Crystal; Symmetry; System; Theory; Remark; Result; lab value
naquite (iron monosilicide); -; uniaxial strain ε = +1.6% along [111]; HSE03; doubtful: the step to a band edge, which was taken from another method's bands, may not hold here; calculated smallest direct gap 1.124 eV; unstrained FeSi (cubic FeSi (B20), P213): smallest direct gap 0.07 eV (single crystal, 7 K, spectroscopic ellipsometry)
HfNF; F-43m; uniaxial strain ε = -2.4% along [111]; r²SCAN+D3(BJ)-ATM; -; calculated smallest direct gap 4.672 eV; -
ordered CdSe₀.₂₅Te₀.₇₅; Pmm2; -1.5% equibiaxial strain in (100); PET-OMat-S+D3(BJ) (machine-learned potential); -; "energy relative to the unstrained cell 2.836 meV/atom; mean in-plane stress, positive in tension -0.930 GPa"; -
Ge2Si; I-4m2; +2% biaxial strain in the (110) plane; DFT (r2SCAN); -; volume 22.3 Å³ per atom; -
Fe₁₆Zr₆Si₇; Fm-3m; -; DFT (PBE); -; volume 12.9 Å³ per atom; -
MgLa₄OS₆; P6₃mc; -; DFT (LDA); -; calculated band gap 2.77 eV; -
VTiS₃Se; P3m1; -; r²SCAN+rVV10; -; "density of states within about 0.2 eV of the Fermi level 0.162 states/eV per atom; spin polarisation near the Fermi level -24.06 %; largest spin moment on one atom 1.042 μB"; -
ordered Mg₀.₂₅Hg₀.₂₅Zn₀.₅; Fm-3m; -; PET-OMat-S (machine-learned potential); -; lowest optical phonon at the zone centre (negative if imaginary) 83.26 cm⁻¹; -
Na₆AsPS₄Se₄; P1; +0.5% equibiaxial strain in (001); DFT (PBEsol); -; volume 22.7 Å³ per atom; -
CoCuO₂; P4/mmm; -; DFT (PBE); not the ground state; volume 9.7 Å³ per atom; CoCuO2 (R-3m): volume 10.05 Å³/atom (diffraction)
VAlO₃; R3c; -; PET-OMat-S (machine-learned potential); -; volume 9.7 Å³ per atom; -
wurtzite cadmium selenide; P6₃mc; uniaxial strain ε = +3% along [0001]; DFT (PBE); -; "energy relative to the unstrained cell 4.825 meV/atom; uniaxial stress, positive in tension 1.739 GPa"; -
Ca3AsSb; Pm-3m; +1.2% uniaxial strain along [110]; DFT (PBEsol); -; lowest optical phonon at the zone centre (negative if imaginary) -64.72 cm⁻¹; -
ordered GaSb₁.₅P₁.₅As; Imm2; -; PET-MAD-S 1.6 (machine-learned potential); -; volume 24.5 Å³ per atom; -
Sn₂HfBa₃O₉; P4/mmm; -; DFT (PBEsol); -; hole mass (harmonic mean over directions) 1.269 m_e; -
layered hexagonal aluminum nitride; -; -; PBE+D3; -; calculated band gap 3.36 eV; AlN (adamantine, P63mc): band gap 6.2 eV (300 K)